DFT results

Pt2In3 (No. 164) was studied in PBEsol, where its room-temperature resistivity equals 9.9 micro-ohm cm. infinite-layer CaCuO2 was studied in PBEsol, where its room-temperature resistivity equals 6.3 micro-ohm cm. Ti2CN (No. 123) (1:1 superlattice) was studied in PBEsol, where its room-temperature resistivity equals 14.0 micro-ohm cm. breithauptite (nickel monoantimonide) (No. 194) was studied in PBEsol, where its room-temperature resistivity equals 8.9 micro-ohm cm. Within PBEsol, B2 LuAu (+3% biaxial strain parallel to (001)) is found to have a room-temperature resistivity of 20.6 micro-ohm cm. Experimentally, unstrained Cd (P63/mmc) has a resistivity of 6.8 μΩ cm (polycrystal, 273 K, handbook value). Within PBEsol, hcp elemental cadmium (+1.5% biaxial strain parallel to (10-10)) is found to have a room-temperature resistivity of 10.2 micro-ohm cm. Within PBEsol, Ti2Cd (No. 139) (+0.8% biaxial strain parallel to (001)) is found to have a room-temperature resistivity of 40.0 micro-ohm cm. B2 MgSc (Pm-3m) was studied in r2SCAN, where its room-temperature resistivity equals 21.9 micro-ohm cm.